{"formula": "KFeTe2", "sg": "C2/c", "case": "+1.5% biaxial strain in the (010) plane", "xc": "HSE", "magnetic moment [μB per atom]": 0.0}
{"formula": "MnAlF5", "sg": "Cmcm", "case": "spins ferromagnetic", "xc": "optB86b-vdW+U", "magnetic moment [μB per atom]": 0.7}
{"formula": "CrN", "sg": "Fm-3m", "case": "on the lattice of NbN", "xc": "revPBE", "magnetic moment [μB per atom]": 1.5}
{"formula": "Co2NiZn7O10", "sg": "P3m1", "xc": "r²SCAN", "magnetic moment [μB per atom]": 0.1}
{"formula": "MnCoPt2O6", "sg": "Cmmm", "xc": "PBE+U", "magnetic moment [μB per atom]": 0.0}
{"formula": "K5MnF9", "sg": "Pmc21", "xc": "PBE+U", "magnetic moment [μB per atom]": 0.2}
{"formula": "CrTiHfN3", "sg": "P3m1", "case": "-2% biaxial strain in the (0001) plane", "xc": "GGA-PBE", "magnetic moment [μB per atom]": 0.4}
{"formula": "RbCuVN2", "sg": "P-4m2", "case": "on the lattice of KCuVN2", "xc": "GGA-PBEsol", "magnetic moment [μB per atom]": 0.2}
{"formula": "Fe2PtPd", "sg": "Pmmm", "xc": "WC", "magnetic moment [μB per atom]": 1.6}
{"formula": "NiCo5Pd2", "sg": "P3m1", "case": "+3% biaxial strain in the (0001) plane, other dimensions held", "xc": "LDA", "magnetic moment [μB per atom]": 1.1}
{"formula": "FeCoPdNi", "sg": "Pmmm", "xc": "GGA-PBE", "magnetic moment [μB per atom]": 1.4, "experiment": "FeCoPdNi (alloy, Fm-3m): saturation moment per atom 1.453 μB (50 K, isothermal magnetization)"}
{"formula": "ordered Mn2Ga0.5Al0.5B2", "sg": "C2/m", "xc": "LDA", "magnetic moment [μB per atom]": 0.1}
{"formula": "FeAsO4", "sg": "Cmcm", "xc": "r²SCAN", "magnetic moment [μB per atom]": 0.8}
{"formula": "CdMnTe2", "sg": "P3m1", "xc": "GGA-PBE", "remark": "not the ground state", "magnetic moment [μB per atom]": 1.2}
{"formula": "Co3IrCr3C7", "sg": "Cmcm", "xc": "GGA-PBE", "magnetic moment [μB per atom]": 0.3}
{"formula": "WVS2Se2", "sg": "P3m1", "case": "+2.4% biaxial strain in the (0001) plane, other dimensions held", "xc": "rev-vdW-DF2", "magnetic moment [μB per atom]": 0.1}